{"formula": "Al2 S4 Te1", "sg": "C2/m, no. 12", "case": "+3% [010]/[100] shear strain", "xc": "HSE06+D3", "mean distance to the closest neighbouring atom [Å]": 2.294, "minimum distance from Al to its nearest neighbors [Å]": 2.194, "longest Al bond length in the first coordination shell [Å]": 2.308}
{"formula": "perovskite KYbF3", "xc": "DFT-r2SCAN", "volumetric mass density [g/cm3]": 5.524, "mean distance to the closest neighbouring atom [Å]": 2.342, "a [Å]": 4.325, "mean bond length between the K site and its 12 nearest neighbours [Å]": 3.058}
{"formula": "Ag2 Bi1 Cs4 P1", "sg": "Amm2, no. 38", "xc": "MS0", "direction-averaged hole mass mh (harmonic mean) [mₑ]": 1.303, "median energy of optical excitations [eV]": 3.347}
{"formula": "Cu6 Ir1", "sg": "R-3m, no. 166", "xc": "DFT (LDA)", "density of states within about 0.2 eV of the Fermi energy [states/eV per atom]": 0.397}
{"formula": "C1 N4 Si2", "sg": "Aea2, no. 41", "xc": "DFT-PBEsol", "calculated direct band gap [eV]": 4.326}
{"formula": "C11b NbSi2", "case": "+6.75% [100]/[001] shear strain", "xc": "DFT-r2SCAN", "mean distance to the closest neighbouring atom [Å]": 2.610, "minimum distance from Nb to its nearest neighbors [Å]": 2.653, "longest Nb bond length in the first coordination shell [Å]": 2.732}
{"formula": "Ba1 Mo2 O4", "sg": "Imma, no. 74", "xc": "DFT-r2SCAN", "net spin moment [μB/atom]": 0.00}
{"formula": "Mn1 S3 Se3 Ti2", "sg": "Cm, no. 8", "xc": "HISS", "highest spin magnetic moment among all atomic sites [μB]": 3.754}
{"formula": "Ba2 Ir1 O4", "sg": "I4/mmm, no. 139", "case": "-2% (001) biaxial strain", "xc": "DFT-r2SCAN", "a [Å]": 3.942, "lattice parameter c [Å]": 13.52, "volumetric mass density [g/cm3]": 8.392, "mean distance to the closest neighbouring atom [Å]": 2.213, "minimum distance from O to its nearest neighbors [Å]": 1.971, "longest O bond length in the first coordination shell [Å]": 2.085, "experimental value": "unstrained Ba2 Ir1 O4 (K2NiF4-type layered perovskite, tetragonal, I4/mmm): a = 4.03, c = 13.333 Å"}
{"formula": "Pt1 Se6 Sn1 V1", "sg": "Cm, no. 8", "case": "magnetic ordering: ferromagnetic", "xc": "rVV10", "volume per atom [Å³/atom]": 23.4}
{"formula": "Rb2ZnH4", "sg": "I4/mmm", "xc": "DFT (LDA)", "remark": "doubtful: it includes the strain energy of another functional's geometry", "E_f [eV per atom]": -0.24}
{"formula": "Ag2 Ni5 Sn1", "sg": "I4/mmm, no. 139", "case": "in the unit cell of Ni5Cu2Sn", "xc": "optB88-vdW", "density of states within about 0.2 eV of the Fermi energy [states/eV per atom]": 0.841}
{"formula": "Au4 Ca3 Sc1", "sg": "P4/mmm, no. 123", "case": "-3% (001) biaxial strain", "xc": "PET-MAD-S 1.6 (machine-learned potential)", "volume per atom [Å³/atom]": 21.8}
{"formula": "Co5 Mg1 Zr4", "sg": "P4/mmm, no. 123", "xc": "SevenNet-0 (machine-learned potential)", "remark": "without LO-TO splitting", "highest optical phonon frequency at Γ [cm-1]": 291}
{"formula": "Ag2 Nb5", "sg": "I4/mmm, no. 139", "case": "+2.4% (110) biaxial strain", "xc": "PET-OMat-S (machine-learned potential)", "volume per atom [Å³/atom]": 18.6}
{"formula": "Mg1 O6 Sn1 Y2", "sg": "P-6m2, no. 187", "xc": "SG4", "direction-averaged hole mass mh (harmonic mean) [mₑ]": 1.450}